We ran GGA-PBEsol on HfSnO4 (P4/nbm) and found that its conduction-band effective mass is 0.39 m0. We ran GGA-PBE on SnIn₃Au₄ (#25) and found that its unit-cell parameter a is 3.813 Å, its lattice constant b is 4.317 Å, its c is 10.74 Å, its calculated density is 11.75 g/cm3, its mean NN distance is 2.841 Å and its shortest Au–X distance (X in the first shell) is 2.832 Å. When AgCo₇Ta₄ (#12) is calculated with PET-OMat-S (machine-learned potential), the formation enthalpy is -0.05 eV per atom. We ran r²SCAN on Sb (P6/mmm) and found that its density of states N(E) averaged over approximately EF ± 0.2 eV is 0.534 states/eV per atom and its average vF is 15.64 10⁵ m/s. When Ni3Fe (C2/m) (+0.5% biaxial strain in the (001) plane) is calculated with GGA-PBE, the longest Fe–neighbour distance in the first coordination sphere is 2.520 Å and the perpendicular strain ε⊥ along the (001) normal is -0.490 %. We ran optB86b-vdW on Zn2SSe (P4/nmm) and found that its density of states N(E) averaged over approximately EF ± 0.2 eV is 0.264 states/eV per atom. We ran GGA-PBE on Ta10Ge3Si3 (Fmm2) (+1.6% uniaxial strain along [100]) and found that its unit-cell parameter a is 9.499 Å, its lattice constant b is 11.98 Å, its c is 9.314 Å, its calculated density is 13.23 g/cm3, its mean NN distance is 2.620 Å and its shortest Ge–X distance (X in the first shell) is 2.495 Å. We ran PET-OMat-S+D3(BJ) (machine-learned potential) on demicheleite-(Br) (BiSBr) (Pnma) (+1.5% uniaxial strain along [010]) and found that its volume is 26.9 Å³/atom. As measured, unstrained BiSBr (Pnma) has a volume of 26.00 Å³/atom (diffraction). We ran GGA-PBEsol on AgNi₂Mn₃P₃ (#38) (+0.8% biaxial strain parallel to (001)) and found that its unit-cell parameter a is 3.453 Å, its lattice constant b is 10.09 Å, its c is 6.231 Å, its calculated density is 7.389 g/cm3, its mean NN distance is 2.258 Å and its shortest Ag–X distance (X in the first shell) is 2.394 Å. We ran GGA-PBE on MoW₃S₈ (#187) and found that its computed min. direct gap is 1.523 eV. In experiments on Mo0.25W0.75S2 (alloy, P63/mmc), the optical gap is 1.9 eV (1 layer, reflectance contrast at room temperature). We ran r²SCAN on Al₈P₇As (#8) and found that its reciprocal of the direction-averaged inverse hole effective mass is 0.350 m0. When Al₃Ga₃NP₅ (#25) (with the lattice vectors of Ga₃Al₃NAs₅) is calculated with LDA, the computed min. direct gap is 1.008 eV.